DFT results

Calculations on C14 TiMn$_{2}$ (+1% (0001) biaxial strain) with DFT-PBE yield a calculated band-gap energy of 0.00 eV.

Calculations on copper (Fm$\bar{3}$m) with TPSS yield a D(E) averaged from about 0.2 eV below to about 0.2 eV above E$_{F}$ of 0.304 states/eV per atom and a mean Fermi speed of 10.92 10⁵ m/s.

With PBE0@PBE, we obtain for Li7 O6 Sb1 (R3) a calculated band-gap energy of 6.30 eV.

With DFT-PBEsol, we obtain for monoclinic triiron tetraselenide (C2/m) (ferromagnetically ordered) (remark: doubtful: it includes the strain energy of another functional's geometry) a ΔH$_{f}$ of -0.29 eV atom⁻¹. Experiment gives Fe3Se4 (C2/m) a formation enthalpy of -50.7 kcal/mol, or -0.314 eV/atom (298 K).

With DFT (LDA), we obtain for Mg2 O5 Zn3 (R$\bar{3}$m) (at 9 GPa) an electron band mass of 0.30 m_0.

With PBEsol+SOC, we obtain for La1 Zn5 (P6/mmm) a D(E) averaged from about 0.2 eV below to about 0.2 eV above E$_{F}$ of 0.389 states/eV per atom.

With DFT (r2SCAN), we obtain for Ag4 Cu5 Sb1 Sn2 (Cm) a D(E) averaged from about 0.4 eV below to about 0.4 eV above E$_{F}$ of 0.266 states/eV per atom.

Calculations on As1 Cd2 Cl1 (R3m) (-2.4% (0001) biaxial strain) with CHGNet 0.3.0+D3(BJ) (machine-learned potential) (remark: doubtful: it relaxed to a cell whose proportions differ from the given one's by over 8%) yield an average volume per atom of 27.7 Å3/atom.

With DFT-PBEsol, we obtain for Al2 Ga1 Sb3 (Imm2) (remark: without LO-TO splitting) a maximum zone-center phonon frequency (no LO-TO splitting) of 314 1/cm.

With DFT-PBE, we obtain for Ge2 Ni1 Pt1 (Pmn2$_{1}$) (+2% [001] uniaxial strain) an average volume per atom of 15.5 Å3/atom.

Calculations on Tl2Ga2SeTe3 (Fmm2) with PW91 (remark: doubtful: it includes the strain energy of another functional's geometry) yield a ΔH$_{f}$ of -0.40 eV atom⁻¹.

Calculations on Cd1 Hg1 S1 Se1 (Pmm2) with vdW-DF-cx yield an average volume per atom of 26.7 Å3/atom.

Calculations on Eu1 Sb2 Si1 (P3m1) with DFT-PBEsol yield an a-axis length of 3.940 Å, a c-axis lattice parameter of 9.210 Å, a ρ$_{calc}$ of 5.681 g/cc and an average nearest-neighbor distance ⟨d$_{NN}$⟩ of 2.703 Å.

Calculations on Se4 Sn1 V1 (P$\bar{3}$m1) with PBE+D3(BJ) yield an average volume per atom of 22.4 Å3/atom.

With DFT-PBE, we obtain for Co2 Fe3 Pt1 (Cmmm) a calculated band-gap energy of 0.00 eV.

With PET-MAD-S 1.6 (machine-learned potential), we obtain for copper(II) oxide (Fm$\bar{3}$m) (at 16 GPa) (remark: without LO-TO splitting) a maximum zone-center phonon frequency (no LO-TO splitting) of 438 1/cm. Experiment gives CuO (monoclinic tenorite, C2/c) at ambient pressure a highest zone-centre phonon of 633.5 cm⁻¹ (powder, in situ Raman).